First-principles data

HSE06 hybrid DFT predicts that K<sub>2</sub>PtS<sub>2</sub> (potassium platinum sulfide) (Cmc2<sub>1</sub>, no. 36) has a calculated energy gap of 2.43 eV.
r2SCAN meta-GGA predicts that Ba<sub>2</sub>SrLa<sub>4</sub>O<sub>9</sub> (barium strontium lanthanum oxide) (R3, no. 146) has an ε<sub>∞</sub> (isotropic average) of 3.930, a directionally averaged long-wavelength refractive index of 1.982 and a birefringence n<sub>∥</sub> − n<sub>⊥</sub> relative to the optic axis of -0.018.
In the lab, unstrained MnFe2Al (Fm-3m) shows a saturation moment per atom of 0.33 μB (spontaneous magnetisation). DFT (PBEsol) gives MnFe2Al (Fm-3m) (on the lattice of MnFe2Ga) a net magnetization of 0.51 μB/atom.
vdW-DF predicts that full-Heusler AlFe<sub>2</sub>Nb (+2% biaxial strain in the (110) plane, other dimensions held) has a calculated energy gap of 0.16 eV.
DFT-LDA gives Ca2CdSeO6 (R-3) a calculated minimum direct band gap of 1.851 eV.
MACE-MPA-0 (machine-learned potential) predicts that Li<sub>2</sub>Pd<sub>3</sub>Zn intermetallic (P4/mmm, no. 123) has an enthalpy of formation of -0.50 eV per atom.
HISS predicts that Ti<sub>5</sub>NbN<sub>6</sub> (titanium niobium nitride) (P-3m1, no. 164) has a calculated energy gap of 0.00 eV.
HSE06 hybrid DFT gives Li<sub>2</sub>SrSe<sub>2</sub> (lithium strontium selenide) (P-3m1, no. 164) a calculated minimum direct band gap of 4.084 eV.
DFT (PBEsol) predicts that Bi<sub>12</sub>SnO<sub>20</sub> (bismuth tin oxide) (I23, no. 197) has a B<sub>0</sub> of 58 GPa.
SCAN gives KLiSTe<sub>4</sub> (I-4, no. 82) a calculated energy gap of 0.31 eV.
HSE06 hybrid DFT predicts that Li<sub>4</sub>SrAs<sub>2</sub> (lithium strontium arsenide) (R-3m, no. 166) has a calculated minimum direct band gap of 2.118 eV and a harmonic mean of the directional hole effective masses of 0.356 m_e.
mBEEF gives Ga<sub>2</sub>BiSb (gallium bismuth antimonide) (P-4m2, no. 115) (remark: doubtful: the cell isn't fully relaxed) a mean atomic volume of 30.5 Å^3/atom.
r2SCAN meta-GGA gives Sr<sub>2</sub>Ni<sub>3</sub>AuZn<sub>4</sub> intermetallic (Amm2, no. 38) a ρ of 7.323 g/cm³, an average nearest-neighbor distance of 2.579 Å, a lattice parameter a of 5.987 Å, a unit-cell edge length b of 5.976 Å, a c lattice constant of 10.27 Å and a mean Au–neighbor distance (5 nearest neighbors) of 2.650 Å.
HSE06 hybrid DFT predicts that Mg<sub>2</sub>Sc<sub>2</sub>Cu intermetallic (I4/mmm, no. 139) has a density of electronic states g(E) within roughly 0.2 eV on either side of the Fermi level of 0.412 states/eV per atom, a shear modulus (VRH average) of 36.29 GPa, a Young's modulus (Voigt–Reuss–Hill average) of 89.54 GPa, a C<sub>11</sub> of 110.6 GPa, a C<sub>12</sub> of 26.11 GPa and a C<sub>13</sub> of 44.88 GPa.
HISS+SOC gives LaRuIn<sub>5</sub> intermetallic (P4/mmm, no. 123) a density of electronic states g(E) within roughly 0.2 eV on either side of the Fermi level of 0.285 states/eV per atom.
HISS gives Pt<sub>2</sub>HfS<sub>5</sub>Se (P3m1, no. 156) a calculated minimum direct band gap of 2.208 eV.